A (0001) slab of β-Sn3N4 (P6_3/m) (3.4 Å thick film) was studied in LDA (remark: doubtful: the cells may differ in a second way, such as a distortion that only some of them made, so their differences needn't come from the stated change), where its ionization energy equals 6.20 eV. In experiments on Sn3N4 (Fd-3m), the ionisation energy is 5.9 eV (film).
A (110) slab of LaSO (Cmce) (10.7 Å thick film) was studied in revTPSS, where its ionization energy equals 3.50 eV.
Hafnium replacing titanium in VTiCN (R3m) (substitution level 1/7) was studied in AM05 (remark: doubtful: it includes the strain energy of another functional's geometry), where its substitution energy equals 0.25 eV.
A 2D sheet of Ga2TeSe (Cm) (N = 4 layers) was studied in PBE+D3(BJ), where its cleavage energy equals 0.35 J/m2.
The (010) surface of Cd2SnO4 (Pbam) (5.1 Å film) was studied in MACE-MPA-0 (machine-learned potential), where its surface energy equals 0.82 J/m2.
Within TPSS, chlorine replacing nitrogen in Ti4C3N (R-3m) (substitution level 1/4) is found to have a density of states within about 0.4 eV of the Fermi level of 0.273 states/eV per atom.
A (010) slab of GeSi2N4 (P2_1/m) (7.4 Å thick film) was studied in LDA, where its ionization energy equals 6.18 eV.
Within optB88-vdW, a neutral fluorine interstitial defect in spinel ZnAl2S4 (28-atom host supercell) is found to have a theoretical widest gap near the Fermi level of 2.435 eV and a theoretical gap between filled and empty levels of 0.000 eV. Experimentally, undoped ZnAl2S4 (Fd-3m) has a band gap of 3.5 eV (single crystal, 300 K, optical absorption edge).
Within revPBE, a (111) slab of Al (ca. 12 Å thick, outermost aluminum exchanged for copper) (remark: doubtful: the k-mesh, or the interpolation on it, may be too coarse) is found to have a density of states within about 0.2 eV of the Fermi level of 0.307 states/eV per atom.
NbTiO4 (Cmmm) was studied in PBE, where its theoretical band gap equals 0.00 eV.
FeCoNi (Imm2) was studied in PET-OMat-S (machine-learned potential), where its formation energy equals 0.00 eV/atom.
Within r2SCAN, InGaAlAsSb2 (C222) is found to have a volume of 23.3 Å³/atom.